H6MnO3F3 in R3m by PET-OMat-S (machine-learned potential) → mean atomic volume 10.6 Å^3/atom; vs experiment: H6MnO3F3 (P21/c): volume 9.82 Å³/atom (293 K, diffraction)
Hf₃Sn in Pm-3n by PET-OMat-S (machine-learned potential) → mean atomic volume 21.8 Å^3/atom